At the rMS-RPBEl level, ordered CaAl$_{1.5}$In$_{0.5}$O$_{4}$ (space group Pm) shows an energy of formation of -2.58 eV per atom.
According to r2SCAN, intermetallic Y$_{4}$Au$_{3}$Li (space group P4/mmm) ((001) plane strained biaxially by -1.2%) has a computed band gap of 0.00 eV.
According to r2SCAN, the zinc aluminum selenide ZnAl$_{2}$Se$_{4}$ (space group P-42m) has a volume of 23.9 Å³ per atom. Experimentally, ZnAl2Se4 (I-4) has a volume of 23.58 Å³/atom (diffraction).
At the PBEsol level, ordered ZnS$_{0.5}$Se$_{0.25}$Te$_{0.25}$ (space group Pm) (uniaxially strained by +1.6% along [100]) (remark: doubtful) shows a mean electronic relative permittivity of 7.171 and a long-wavelength refractive index (mean over directions) of 2.678.